Task: estimate the GGA-PBE result for WGeSi in I4mm.
Answer: E_form -0.10 eV per atom

Task: estimate the r2SCAN meta-GGA result for the (112̄0) surface plane of Al₅P₂As₃ in R3m (7.9 Å thick layer).
Answer: calculated band gap Eg 1.58 eV

Task: estimate the r2SCAN meta-GGA result for Ti3NbC2 in Imm2.
Answer: lattice constant a 6.105 angstrom, unit-cell edge length b 6.129 angstrom and unit-cell edge length c 8.659 angstrom

Q: What does r2SCAN meta-GGA give for the (112̄0) surface plane of InGaSb₂ in P3m1 (9.1 Å thick layer)?
A: The electron affinity (EA) is 3.81 eV.

Task: estimate the GGA-PBE result for TaNbC in P3m1.
Answer: electronic density of states near the Fermi level (within about 0.4 eV) 0.373 states/eV per atom

Measurements on bulk GeTe (R3m) find an optical gap of 0.8 eV (crystalline, approximate absorption edge, probably Burstein-shifted above the true gap).
Q: What does GGA-PBEsol give for the (11-20) surface of α-GeTe in R3m (8.3 Å film)?
A: The calculated band gap Eg is 0.51 eV.

Task: estimate the r2SCAN+rVV10 result for PbGeO₃ in C2/m.
Answer: calculated Eg (direct) 1.755 eV

Task: estimate the PW91 result for an oxygen-for-nitrogen substitution (site 3 of 3) in Hf₄ZrN₅ in Immm (x_O = 20%).
Answer: electronic density of states near the Fermi level (within about 0.4 eV) 0.348 states/eV per atom

Q: What does revPBE give for the (110) surface plane of fct CoPt (9.4 Å thick layer)?
A: The electronic density of states near the Fermi level (within about 0.2 eV) is 1.338 states/eV per atom, the spin polarization near the Fermi level is -68.34 % and the maximum local spin moment is 2.017 μ_B.

Measurements on HfC (phase not stated) find a mean surface energy of 2.13 J/m² (1723 K, multiphase equilibrium).
Task: estimate the GGA-PBE result for the (001) surface plane of NaCl-type HfC (11.6 Å thick layer).
Answer: E_surf 1.73 J/m2

Task: estimate the DFT-LDA result for a neutral interstitial hydrogen atom in SnC in P6₃mc (in the tin-rich limit, using a cell of 32 atoms) (remark: doubtful: it includes the strain energy of another functional's geometry).
Answer: formation enthalpy 1.70 eV

Q: What does GGA-PBE give for Cs₂PbGeBr₆ in I4/m?
A: The harmonic average of the effective mass of holes over crystal directions is 0.158 m0.

Q: What does PET-OMat-S (machine-learned potential) give for the (100) surface of TiSiO4 in Cmmm (12.6 Å film)?
A: The E_surf is 0.61 J/m2.

Task: estimate the PBE+D3(BJ) result for a lead-for-bismuth substitution (site 2 of 2) in Bi₂O₂BrCl in Imma (substitution level 1/8) (remark: doubtful: the moment doesn't fit the electron count, so bands are partly filled on this k-mesh).
Answer: total spin moment ms of the cell 0.793 μ_B and maximum local spin moment 0.143 μ_B

Q: What does GGA-PBEsol give for the (010) surface plane of Ge₂SiN₄ in P2₁/m (7.6 Å thick layer)?
A: The calculated Eg (direct) is 1.022 eV.

Task: estimate the GGA-PBEsol result for a neutral vacant tellurium site in a sheet of Al₄TeSeS₂ (32-atom supercell) (remark: doubtful).
Answer: ionization potential (IP) 5.49 eV

Experimentally, Si3N4 (amorphous) has a band gap of 5.0 eV (stoichiometric).
Q: What does PBE0@PBE give for beta-Si₃N₄?
A: The calculated maximum bandgap in the neighbourhood of the Fermi energy is 6.480 eV and the calculated HOMO-LUMO gap is 6.480 eV.

Q: What does DFT-LDA give for an oxygen-for-phosphorus substitution in GaP in P3m1 (substitution level 1/18) (remark: doubtful: it includes the strain energy of another functional's geometry)?
A: The substitution energy E_sub is -1.11 eV.

Task: estimate the GGA-PBE result for the (100) surface plane of YScInN₃ in Imm2 (10.0 Å thick layer).
Answer: ionization potential (IP) 3.78 eV

Task: estimate the PBE+D3(BJ) result for a germanium-for-aluminum substitution (site 1 of 2) in Ga₃AlSb₄ in Pm (substitution level 1/4) (remark: doubtful: it includes the strain energy of another functional's geometry).
Answer: substitution energy E_sub 0.82 eV

Q: What does GGA-PBEsol give for the (112̄0) surface plane of SrAlSi in P6̄m2 (4.2 Å thick layer)?
A: The E_surf is 1.04 J/m2.

Task: estimate the PET-OMat-S+D3(BJ) (machine-learned potential) result for a 2D sheet of Bi₂Sb₂S₃Te₃ in Cm (thickness 1 layer).
Answer: cleavage energy 0.36 J/m2

Task: estimate the GGA-PBE result for a boron-for-silicon substitution (site 2 of 4) in SiO₂ in P1 (substitution level 1/8) (remark: doubtful: it includes the strain energy of another functional's geometry).
Answer: substitution energy E_sub 3.37 eV

Q: What does PET-OMat-S (machine-learned potential) give for Ga₃PAsSb in P3m1?
A: The atomic volume is 24.8 Å^3/atom.

Task: estimate the SevenNet-0 (machine-learned potential) result for Hg₂PbSnS₄ in Cmmm.
Answer: E_form -0.20 eV per atom

In the lab, Ni (Fm-3m) shows a mean surface energy of 1.94 J/m² (at melting point, in vacuum, zero creep).
Q: What does EAM (force field) give for the (101̄0) surface plane of hexagonal close-packed Ni (12.9 Å thick layer)?
A: The E_surf is 1.84 J/m2.

Q: What does GGA-PBE give for Al₅PAs₄ in I4̄ (remark: doubtful)?
A: The conduction-band effective mass is 0.32 m0.

When undoped HgS (P3221) is measured, the band gap is 2.0 eV.
Task: estimate the HSE06@PBE result for an antimony-for-sulfur substitution in HgS in P3₂21 (substitution level 1/12) (remark: doubtful).
Answer: calculated maximum bandgap in the neighbourhood of the Fermi energy 0.866 eV

Q: What does GGA-PBE give for the (110) surface plane of SrN₂ in I4/mmm (13.6 Å thick layer)?
A: The average nearest-neighbor distance ⟨dNN⟩ is 1.677 angstrom, the distance between the top and bottom atomic planes of the slab is 10.92 angstrom and the separation of the closest pair of atoms is 1.239 angstrom.

Q: What does DFT-LDA give for an indium-for-tin substitution in SnSi₇ in R3m (substitution level 1/4) (remark: doubtful: the moment doesn't fit the electron count, so bands are partly filled on this k-mesh)?
A: The total spin moment ms of the cell is 0.541 μ_B and the maximum local spin moment is 0.097 μ_B.

Q: What does r2SCAN+D3(BJ) give for the (100) surface plane of Zn₅S₂Se₂Te in Imm2 (4.0 Å thick layer) (remark: doubtful: it includes the strain energy of another functional's geometry)?
A: The E_surf is 0.47 J/m2.

Q: What does PW91 give for the (010) surface of Zr2SiGe in P21/m (3.9 Å film)?
A: The electronic density of states near the Fermi level (within about 0.2 eV) is 0.698 states/eV per atom.